First-principles data

Crystal & Space group & System & observed & Theory & Remark & Result \\
\hline
AlN$_3$Ti$_4$ MAX phase & - & biaxial ε$_∥$ = +2%, (0001) plane & - & DFT (PBEsol) & - & energy relative to the unstrained cell 12.53 meV/atom; mean in-plane stress, positive in tension 8.785 GPa \\
CaO$_2$ (calcium dioxide) & I4/mmm & - & - & optB88-vdW & doubtful & hole mass (harmonic mean over directions) 1.934 m_e \\
PtSiTa & F-43m & with the lattice vectors of TaNiSi & - & DFT (PBEsol) & - & mean distance to the nearest neighbour 2.430 Å; mean distance from the Pt site to its 8 nearest neighbours 2.430 Å \\
Bi$_2$F$_8$NaRb & P2/m & - & - & HSE06+D3(BJ)-ATM & - & calculated smallest direct gap 6.045 eV \\
MgCu3O4 & P3m1 & - & - & PET-OMat-S (machine-learned potential) & - & volume 11.8 Å³/atom \\
GaN$_2$Sc & P4/mmm & with the lattice vectors of ScInN$_2$ & - & PET-OMat-S (machine-learned potential) & - & elastic constant C44 131.7 GPa \\
CoFeNiPt & Pmmm & biaxial ε$_∥$ = -1%, (001) plane & unstrained CoFeNiPt (alloy, Fm-3m): saturation moment per atom 1.452 μB (50 K, isothermal magnetization) & DFT (PBEsol) & - & net magnetic moment 1.37 μB/atom \\
Co$_2$GeSi & P2$_1$ & biaxial ε$_∥$ = -0.5%, (001) plane & - & DFT (PBEsol) & - & lattice constant a 4.462 Å; lattice constant b 4.464 Å; lattice constant c 4.517 Å; density 8.069 g/cm³; mean distance to the nearest neighbour 2.322 Å; shortest distance from Si to its first shell of neighbours 2.308 Å \\
Ge$_5$N$_8$Si & I-4 & - & - & DFT (PBEsol) & - & lattice constant a 6.770 Å; lattice constant c 6.712 Å; density 5.434 g/cm³; mean distance to the nearest neighbour 1.806 Å \\
Mo$_3$N$_4$W & P-6m2 & - & - & PET-OMAD-S (machine-learned potential) & - & shear modulus (Hill average) 195.3 GPa; Young's modulus (Hill average) 493.8 GPa; elastic constant C11 557.2 GPa; elastic constant C12 220.0 GPa; elastic constant C13 230.3 GPa; elastic constant C33 679.0 GPa \\
W3MoS2Se6 & Pm & +4.5% uniaxial strain along [010], other dimensions held & - & GFN1-xTB (tight binding) & - & calculated smallest direct gap 1.344 eV \\
Ga$_3$NP$_2$ & Cmc2$_1$ & ε_[001] = +0.8%, uniaxial & - & DFT (PBEsol) & - & lattice constant a 10.85 Å; lattice constant b 6.225 Å; lattice constant c 5.953 Å; density 4.712 g/cm³; mean distance to the nearest neighbour 2.098 Å; shortest distance from Ga to its first shell of neighbours 1.968 Å \\
YScNb2O8 & P1 & -0.5% uniaxial strain along [010] & - & DFT (PBE) & - & volume 11.7 Å³/atom \\
β-zinc pyrovanadate & - & - & - & DFT (PBE) & - & calculated band gap 2.23 eV \\
HfS$_5$SeSn$_2$ & - & 2D form, under an in-plane biaxial strain of +1.5% & - & r2SCAN meta-GGA & - & ionization energy 6.78 eV \\
Ge$_5$PbSi$_4$ & R3m & - & - & LAK & - & density of states within about 0.2 eV of the Fermi level 0.099 states/eV per atom \\
Al$_2$As$_3$In$_2$P & Pm & - & - & HSE06@PBE & - & calculated band gap 1.57 eV \\
Ba$_2$O$_9$SrTi$_3$ & Cmmm & uniaxial ε_[100] = +1.6%, ε$_⊥$ = 0 & - & DFT (PBEsol) & - & hole mass (harmonic mean over directions) 1.181 m_e; energy relative to the unstrained cell 2.946 meV/atom; uniaxial stress, positive in tension 5.179 GPa \\
InGaNSb & P3m1 & - & - & DFT-LDA & doubtful & mean Fermi velocity 3.998 10⁵ m/s \\
Co2Ni2GeSi3 & Pm & +1.5% biaxial strain in the (001) plane & - & SevenNet-0 (machine-learned potential) & - & energy relative to the unstrained cell 3.277 meV/atom; mean in-plane stress, positive in tension 2.798 GPa \\
LiNi3Cu3Ge & Amm2 & - & - & MACE-MPA-0 (machine-learned potential) & - & volume 11.7 Å³/atom \\
Nb$_2$O$_5$ (niobia) & Pmmn & biaxial ε$_∥$ = -1.2%, (001) plane & unstrained Nb2O5 (phase not stated): density 4.6 g/cm³ (given as specific gravity) & DFT (PBE) & - & lattice constant a 3.794 Å; lattice constant b 12.85 Å; lattice constant c 4.046 Å; density 4.475 g/cm³; mean distance to the nearest neighbour 1.852 Å; shortest distance from O to its first shell of neighbours 1.776 Å \\
ZnCuCdTe3 & Imm2 & - & - & DFT (PBEsol) & - & longest distance from Cd to its first shell of neighbours 2.791 Å \\
GaInLu$_2$O$_6$ & P-6m2 & - & - & r2SCAN meta-GGA & - & volume 12.9 Å³/atom \\
vacancy-ordered double perovskite caesium hexachloroplatinate & - & ε_[111] = -0.5%, uniaxial & - & DFT-LDA & - & hole mass (harmonic mean over directions) 3.228 m_e \\
TiMo & Cmmm & - & - & optB88-vdW & - & calculated band gap 0.00 eV \\
AuGaSeTe & I2$_1$2$_1$2$_1$ & - & - & r2SCAN meta-GGA & - & calculated band gap 0.00 eV \\
Hf$_2$KO$_6$Sc & Amm2 & 5 GPa & - & r2SCAN meta-GGA & - & longest distance from O to its first shell of neighbours 2.218 Å; change in volume -3.060 % \\
AlGa$_2$InO$_6$ & R3 & biaxial ε$_∥$ = -1.2%, (0001) plane & - & DFT (PBE) & - & mean electron effective mass 0.25 m_e \\
AsCa$_2$Li$_2$Sb & Pmm2 & ε_[100] = +2.4%, uniaxial & - & PET-MAD-S 1.6 (machine-learned potential) & - & volume 23.9 Å³/atom \\
PdSeO3 & - & sheet, +3% biaxial strain in its plane & - & r2SCAN meta-GGA & - & electron affinity 4.12 eV \\
C$_2$NbTa & P-6m2 & - & - & PET-MAD-S 1.6 (machine-learned potential) & without LO-TO splitting & highest zone-center phonon frequency 694 cm-1 \\